Compound & Space group & Case & Method & Computed band-gap energy [eV] & experiment \\
\hline
Ag2CdP2S6 & C2/c, monoclinic & ultrathin sheet, 2-layer slab & r²SCAN+D3(BJ) & 2.33 & bulk Ag2CdP2S6 (C2/c): band gap 2.49 eV (298 K, diffuse reflectance) \\
TiPdNiAu (100) & I-4m2, tetragonal & 5.8 Å thick layer & HSE06 & 0.00 & - \\
Sr2BiSbO2S3 & Cm, monoclinic & - & HSE06 & 1.88 & - \\
SrBa2PbTe4 & P2/m, monoclinic & - & HSE06 & 2.65 & - \\
AgCu3 & P4/mmm & (110) surface, 3.8 Å film & HSE12 & 0.00 & - \\
Co2Sn3 (0001) & P6_3/mmc, hexagonal & 6.3 Å thick layer & PBEsol+DMFT & 0.00 & - \\
V2WGe6 & C222, orthorhombic & - & PBEsol & 0.00 & - \\
Rh2Pd13 & P-1 & - & HISS & 0.00 & - \\